First-principles data

[r²SCAN] Cu3(PO4)2 (P-1): largest sphere-integrated spin magnetic moment = 0.70 μB; vs experimental value: ordered moment 0.68 μB (for Cu)
[r²SCAN] Cr8Co (I4/mmm): largest sphere-integrated spin magnetic moment = 2.45 μB
[r2SCAN+U+rVV10] Suzuki-type Na6MnBr8: largest sphere-integrated spin magnetic moment = 4.59 μB
[r²SCAN] Zr2Cr2Ge2C (C2/m, monoclinic): largest sphere-integrated spin magnetic moment = 1.72 μB